DFT results

With DFT-PBE, we obtain for Heusler Ru2MnSi in Fm-3m, #225 a cell volume per atom of 13 Å^3/atom.
Experimentally, Ba3Ta2Se9 (P21/c) has a = 7.358, b = 12.374, c = 17.593 Å (monoclinic Ba3TM2Se9 type, 273 K, single-crystal XRD, on the paper's own axes). With r2SCAN+rVV10, we obtain for Ba3Ta2Se9 in P21/c, #14 a unit cell dimension a of 7.366 Å, a b-axis lattice constant of 12.394 Å, a c-axis lattice parameter of 17.605 Å and a beta of 97.38 deg.
With HISS, we obtain for rock-salt VO in Fm-3m (on the r2SCAN+U structure) a theoretical minimum direct energy gap of 4.98 eV.
In the lab, Sc2O3 (Ia-3) shows a static permittivity of 14 (bixbyite). Calculations on cubic Sc2O3 with hybrid DFT (HSE06) yield a static dielectric constant ε0 of 15.